formula & space group & system & theory & remark & calculated band gap [eV] & measured \\
\hline
WMo₂Si₆ & C222, No. 21 & uniaxial strain ε = -2% along [100] & optB88-vdW & - & 0.0 & - \\
Mg3ZnS4 & Pm-3m & -1.5% biaxial strain in the (001) plane & r2SCAN0 & doubtful: the step to a band edge, which was taken from another method's bands, may not hold here & 2.2 & - \\
MgGdGa & P6̄2m, No. 189 & - & r²SCAN & - & 0.0 & - \\
BeBr2 & Ibam & +3% uniaxial strain along [001] & HSE06@PBE & - & 6.4 & - \\
ordered Ge₀.₇₅Si₀.₂₅O₂ & C2/m, No. 12 & - & PBEsol & - & 1.9 & - \\
BVO₄ & I4̄, No. 82 & - & HSEsol & - & 4.3 & - \\
MoGeSi & I4mm & -2.4% biaxial strain in the (110) plane & PBEsol & - & 0.0 & - \\
Ga₂AlSb₃ & I4̄m2, No. 119 & - & GW (G0W0@PBE) & - & 0.8 & - \\
Na₂CO₃ & C2/m, No. 12 & +3% (001) biaxial strain & revPBE+D3(BJ) & - & 4.4 & - \\
MgO & - & pressure: 6 GPa & GW (G0W0@PBE) & - & 7.8 & MgO (Fm-3m) at ambient pressure: band gap = 7.8 eV \\
delafossite CuAlO₂ & R3̄m, No. 166 & - & GW (G0W0@PBE) & - & 2.9 & - \\
cubic BaZrO₃ & - & under 8 GPa pressure, Pm-3m starting geometry & GW (G0W0@PBE) & - & 4.8 & BaZrO3 (cubic perovskite, Pm-3m) at ambient pressure: band gap = 5.3 eV \\
ordered LiTa₀.₅Nb₀.₅O₃ & R3, No. 146 & - & HSEsol & - & 5.0 & - \\
ordered Mg₀.₅Cd₀.₅SnO₃ & R3, No. 146 & +2% (0001) biaxial strain & HSE06@PBE & - & 3.1 & - \\
GaAlO₃ & Pnma, No. 62 & - & HSE06@PBE & - & 4.5 & GaAlO3 (alloy, R-3c): band gap = 6.45 eV (film, XPS energy-loss onset) \\
La2BiAlO6 & P-6m2 & - & PBEsol0 & - & 3.9 & - \\
CaF2 & Fm-3m & - & HSE06 & - & 9.2 & band gap = 12.2 eV \\
AuGaSSe & Cm, No. 8 & +1% (001) biaxial strain & PBE+D3(BJ) & - & 0.0 & - \\
Mg₃Hf₂O₇ & Cmc2₁, No. 36 & +4.5% (001) biaxial strain & WC & - & 3.6 & - \\
Ta₂Nb₂WC₅ & R3̄m, No. 166 & biaxially strained by +2% in the (0001) plane, cell otherwise fixed & r²SCAN & - & 0.0 & - \\
tetragonal PbTiO₃ & - & - & HSE06 & - & 3.0 & - \\
tetragonal ZrOS & P4/nmm, No. 129 & -2.4% (110) biaxial strain & HSE06 & - & 1.6 & - \\
InB₂N₃ & P6₃/mmc, No. 194 & - & r2SCAN+rVV10 & - & 0.0 & - \\
AlBN₂ & P3m1, No. 156 & pressure: 20 GPa & GW (G0W0@PBE) & - & 5.3 & - \\
MgHgI4 & P-4m2 & -1.5% biaxial strain in the (001) plane & HSE06@PBE & - & 2.7 & - \\
InGa3N4 & Pm & - & GW (G0W0@PBE) & - & 1.5 & In0.25Ga0.75N (alloy, wurtzite, P63mc): band gap = 2.71 eV (film, spectroscopic ellipsometry) \\
GaB₃P₄ & P4̄3m, No. 215 & - & PBE & - & 0.4 & - \\
NbGe & F4̄3m, No. 216 & - & r²SCAN & - & 0.0 & - \\
HgPbSb₂Te₅ & P3m1, No. 156 & - & PW91 & - & 0.0 & - \\
ordered Ge₀.₃Si₀.₇ & R3m, No. 160 & - & r2SCAN0 & - & 1.7 & Ge0.3Si0.7 (alloy, amorphous): optical gap = 1.5 eV (film, hydrogenated (a-SiGe:H), Tauc plot) \\
ScGaO₃ & I4/mcm, No. 140 & - & PBE & - & 2.6 & - \\
Cd₂ZnS₃ & I4̄m2, No. 119 & - & PBEsol & - & 1.2 & - \\